When a 2D slab of tungsten disulfide (biaxially strained in plane by +2%) is calculated with r2SCAN (remark: without LO-TO splitting), the maximum zone-center phonon frequency (no LO-TO splitting) is 430 cm^-1. We ran r2SCAN+rVV10 on K5AgS3 in P-62m (remark: doubtful) and found that its mh* (harmonic average over directions) is 3.997 m0. We ran PBEsol on ZrGe2Si3N8 in C2 and found that its static dielectric constant κ is 13.6. When HfV2W3 in Cmmm is calculated with LDA, the mean atomic volume is 15.1 Å3/atom. When a 2D slab of ordered AsSbSe1.5Te1.5 is calculated with PBEsol, the average nearest-neighbour interatomic distance is 2.746 Å, the thickness t measured between outermost atomic centres is 7.032 Å, the unit-cell edge length a is 3.976 Å, the unit cell dimension b is 6.913 Å and the avg. NN distance at the As site (6 neighbors) is 2.821 Å. When PbMgSeTe in P3m1 is calculated with r2SCAN, the E_f is -0.77 eV atom⁻¹. When cubic barium stannate (R3m starting geometry) is calculated with PBEsol (remark: doubtful), the average ε∞ is 5.117. Measurements on it find an electronic permittivity of 4.3 (cubic perovskite, single crystal, 300 K, spectroscopic ellipsometry). We ran PBEsol on ordered Ca0.5Sr0.5TiO3 in Fm-3m and found that its mean atomic volume is 11.6 Å3/atom. We ran PBE on Ga7PAs6 in R3m (remark: doubtful: the gap is so narrow that the bands may be inverted) and found that its conduction-band effective mass is 0.02 m0. When Co3S4 in Fd-3m (+0.75% biaxial strain in the (110) plane) is calculated with r2SCAN, the density of states within about 0.4 eV of the Fermi energy is 0.661 states/eV per atom. When ZnHfO3 in R3c (-1% isotropic strain within the (11-20) plane) is calculated with SevenNet-l3i5 (machine-learned potential), the strain energy Es is 1.894 meV atom⁻¹ and the mean in-plane stress σ∥ (positive = tensile) is -2.580 GPa. When ordered HgSe0.75Te0.25 in P3m1 is calculated with LDA, the mean atomic volume is 29.6 Å3/atom. When ordered Ba0.5Sr0.5ZrO3 in Fmm2 is calculated with rigid-ion Morse (force field) (remark: doubtful: the cells may differ in a second way, such as a distortion that only some of them made, so their differences needn't come from the stated change), the E − E(Pmm2 ordering) is 0.760 meV atom⁻¹. We ran PBE on HfNbTi2O8 in Pmmm (-1% isotropic strain within the (100) plane) and found that its largest single-site spin moment (m_max) is 0.165 μ_B, its strain energy Es is 2.701 meV atom⁻¹ and its mean in-plane stress σ∥ (positive = tensile) is -3.473 GPa. We ran PBEsol on Ti4Al2CO in P-3m1 and found that its density of states at the Fermi level is 0.390 states/eV per atom. We ran PBE on ScFe2Ge2 in Pbcm and found that its E_f is -0.46 eV atom⁻¹.